First-principles data

compound	space group	system	functional	remark	computed bandgap energy [eV]	experiment
silicon	C2/m	under biaxial strain of +0.8% in the (001) plane	r2SCANh	doubtful: the step to a band edge, which was taken from another method's bands, may not hold here	0.77	unstrained Si (α): band gap = 1.1 eV
MgGeTe$_3$	Pm	under biaxial strain of -2.4% in the (001) plane	rev-vdW-DF2	doubtful: the gap is so narrow that the bands may be crossed or inverted	0.13	-
Mg$_2$ZnCl$_6$	C2/m	under biaxial strain of -1% in the (001) plane	HSE06@PBE	-	6.19	-
SnGeSb$_2$Se$_5$	R3m	-	r2SCAN+rVV10	-	0.00	-
VPBr	-	2D slab, both in-plane lattice constants changed by +2%	DFT (PBEsol)	-	0.00	-
rutile (titanium dioxide)	-	-	DFT (PBEsol)	-	1.77	band gap = 3.0 eV (rutile, bulk)
Pb$_3$Sn$_2$S$_2$Se$_3$	R$\bar{3}$m	under biaxial strain of +2% in the (10$\bar{1}$0) plane	BLYP	doubtful: the gap is so narrow that the bands may be crossed or inverted	0.11	-
boron subphosphide	R$\bar{3}$m	+1% axial strain along [0001] at fixed cross-section	r2SCAN meta-GGA	-	2.66	unstrained B6P (boron carbide type, R-3m): band gap = 3.3 eV (300 K, indirect, E perpendicular to c, optical absorption)
InGa$_3$As$_2$Sb$_2$	Cmm2	-	r2SCAN meta-GGA	-	0.00	-
Ta$_6$NbC$_7$	R$\bar{3}$m	external pressure of 6 GPa	RPBE	-	0.00	-
ordered Sn$_{2.25}$Ge$_{0.75}$O$_4$	C222	same cell size and shape as Sn$_9$Pb$_3$O$_{16}$	r2SCAN meta-GGA	-	1.63	-
manganese(II) bromide	C2/m	-	DFT-LDA	-	1.29	MnBr2 (P-3m1): band gap = 4.4 eV (film, 1 layer, 1.7 K, scanning tunnelling spectroscopy)